Formula	Symmetry	System	Theory	Remark	V/N [Å^3/atom]	measured
Al₄Ni₂CuPt	Amm2, #38	-	r2SCAN	-	12.7	-
Zr₆TiY	P6̄m2, #187	-	PBEsol	-	22.5	-
Mo₂W₃	Fmmm, #69	-	LDA	-	15.3	-
SnZnRb₂Te₄	I4̄2m, #121	-1.5% uniaxial strain along [001]	HSE06	-	36.0	-
LiBaSeF	P4/nmm, #129	-	SevenNet-0 (machine-learned potential)	-	22.1	-
Al₂HgTe₄	P4̄2m, #111	-	mBEEF	-	33.0	-
Cu₈PtFe₂	C2/m, #12	-	PBEsol	-	11.8	-
AlCdPS	R3m, #160	-	LDA	-	21.6	-
Al₃AgPtCo	I4/mmm, #139	-	r2SCAN	-	14.2	-
Au₄YLa₃Si₄	C2/m, #12	-	HSE06	-	22.6	-
RhNiCuAl	Pmmm	-	LDA	-	11.7	-
C14H12F12I2N2	P-1	at 2 GPa	LDA	-	9.6	C14H12F12I2N2 (P-1) at ambient pressure: volume = 12.08 Å³/atom (90 K, diffraction)
Co₃RuNbTa	R3m, #160	+1.6% biaxial strain in the (11-20) plane	PBEsol	-	13.2	-
alpha-Mg2V2O7	P21/c	-	PBEsol	-	11.7	volume = 11.74 Å³/atom (diffraction)
MgSr₂O₂I₂	C2/m, #12	-	MACE-MPA-0 (machine-learned potential)	-	26.1	-
PdCu4	P42/m	-1.2% biaxial strain in the (001) plane	r2SCAN	-	12.2	unstrained PdCu4 (P42/m): volume = 12.44 Å³/atom (diffraction)
Ga₃B₄As₄Sb₃	R3m, #160	-	r2SCAN	-	19.4	-
VBaAsO₆	P312, #149	-	r2SCAN	-	13.8	-
TiCrV₂	P4/mmm, #123	-	PBEsol	-	13.2	-
NaCl-type tin arsenide	-	-	PBEsol	doubtful	23.3	-
SnPb₄S₃Se₂	I4/mmm, #139	at 1 GPa	r2SCAN	-	27.0	-
Zn₃Pb₄Se₇	R3m, #160	-	PET-OMat-S (machine-learned potential)	-	27.3	-
SnGe2C4Si	Aem2	-	PET-OMAD-S (machine-learned potential)	-	12.4	-
Ni₃RuY₄	I4/mmm, #139	I4/mmm order with 50% unlike pairs	r2SCAN	-	19.2	-
ScY₃O₆	R3, #146	-0.8% uniaxial strain along [0001]	HSE06	-	13.6	-
In₄Ga₂P₅As	P3m1, #156	-	PBEsol	-	24.1	-
Sn₂Ga₄FeSc₂	I4/mmm, #139	-0.75% biaxial strain in the (001) plane	r2SCAN	-	18.7	-
RhLaCd₂	Cmcm, #63	-	PBEsol	-	21.9	-
In₄PdNi₃Sr₄	Pm, #6	-	MACE-MPA-0 (machine-learned potential)	-	24.4	-
CaCu5-type lanthanum pentanickel	-	-	PBEsol	-	13.7	volume = 14.42 Å³/atom (diffraction)
RuSrTeO₆	P312, #149	-	HSE06	-	14.1	-
IrLu₅LaTe₂	Amm2, #38	-	r2SCAN	-	26.2	-